Simulation summary

| Compound | Space group | System | Method | Remark | Result | experiment |
|---|---|---|---|---|---|---|
| trigonal Ba₂PbTe₃ | P3̄m1, #164 | -1% (0001) biaxial strain | PBE0-1/3 | - | calculated minimum direct band gap 3.459 eV | - |
| hexagonal Sr₂Ag₂PSb | P6̄m2, #187 | pressure: 0.5 GPa | HSE12 | doubtful | calculated minimum direct band gap 0.490 eV | - |
| B5AlN4P2 | R3 | +1% biaxial strain in the (0001) plane | hybrid DFT (HSE06) | - | calculated minimum direct band gap 3.513 eV; mh* (harmonic average over directions) 0.791 m₀; energy relative to the unstrained structure 3.588 meV/atom; average in-plane normal stress (+ tensile, − compressive) 6.563 GPa | - |
| Rb2AgYF6 | Fm-3m | - | WC | - | calculated minimum direct band gap 3.123 eV | - |
| monoclinic Cu₂I₄BrCl | Pm, #6 | - | DFT (r2SCAN) | - | calculated minimum direct band gap 0.893 eV | - |
| InAlPAs | R3m | - | DFT (PBEsol) | - | calculated minimum direct band gap 0.692 eV | - |
| hexagonal PbGeTeO₆ | P6̄c2, #188 | cell parameters taken from BaGeTeO₆ | MN12-SX | - | calculated minimum direct band gap 4.407 eV | - |
| monoclinic Ti₄SnS₁₀ | C2/m, #12 | biaxially strained by +3.6% in the (001) plane, cell otherwise fixed | HSE06+D3 | - | calculated minimum direct band gap 1.233 eV; energy relative to the unstrained structure 13.64 meV/atom; average in-plane normal stress (+ tensile, − compressive) 3.038 GPa | - |
| niningerite (MgS) | - | - | HISS | - | calculated minimum direct band gap 5.629 eV | - |
| tetragonal zircon BiVO₄ | I4₁/amd, #141 | -1.6% (100) biaxial strain | DFT (r2SCAN) | - | calculated minimum direct band gap 2.763 eV | - |
| monoclinic AsSe | P2₁/c, #14 | pressure: 2 GPa | DFT-LDA | - | calculated minimum direct band gap 1.024 eV | - |
| hexagonal Mg₂LaZnP₃ | P6₃/mmc, #194 | - | HSEsol | - | calculated minimum direct band gap 1.997 eV | - |
| C22H14N2 | P21/c | - | r2SCAN+D3(BJ) | - | calculated minimum direct band gap 2.275 eV | - |
| K3BiAs6Se12 | P-3 | +2% uniaxial strain along [1-100], other dimensions held | hybrid DFT (HSE06) | - | calculated minimum direct band gap 2.112 eV | - |
| orthorhombic Si₅Ge₄Sn | Imm2, #44 | - | DFT (PBEsol) | doubtful: the gap is so narrow that the bands may be crossed or inverted | calculated minimum direct band gap 0.026 eV | - |
| tetragonal La₂As₄O₈BrCl | I4/mmm, #139 | cell parameters taken from La₂Sb₄O₈BrCl | hybrid DFT (HSE06) | - | calculated minimum direct band gap 1.198 eV | - |
| hexagonal CaCdOS | P6₃mc, #186 | - | PBEsol+D3 | - | calculated minimum direct band gap 1.621 eV | - |
| monoclinic Al₂GaSe₃ | C2/m, #12 | cell parameters taken from Al₂GaS₃ | DFT-LDA | - | calculated minimum direct band gap 1.712 eV | - |
| tetragonal InGaAlN₃ | I4mm, #107 | - | hybrid DFT (HSE06) | - | calculated minimum direct band gap 2.702 eV | - |
| rhombohedral BeZn₃S₂Se₂ | R3m, #160 | - | GW (G0W0@r2SCAN) | - | calculated minimum direct band gap 3.293 eV | - |
| trigonal Nb₃TeBr₇ | P3m1, #156 | - | r2SCAN+rVV10 | - | calculated minimum direct band gap 0.870 eV | - |
| rhombohedral NaInSe₂ | R3̄m, #166 | - | GW (G0W0@PBE) | - | calculated minimum direct band gap 2.149 eV | - |
| vacancy-ordered double perovskite Cs₂PtCl₆ | Fm3̄m, #225 | - | evGW0@r2SCAN | - | calculated minimum direct band gap 5.038 eV | optical gap = 2.16 eV (powder) |
| trigonal RbLiGeF₆ | P312, #149 | +1% (112̄0) biaxial strain | DFT (r2SCAN) | - | calculated minimum direct band gap 7.203 eV | - |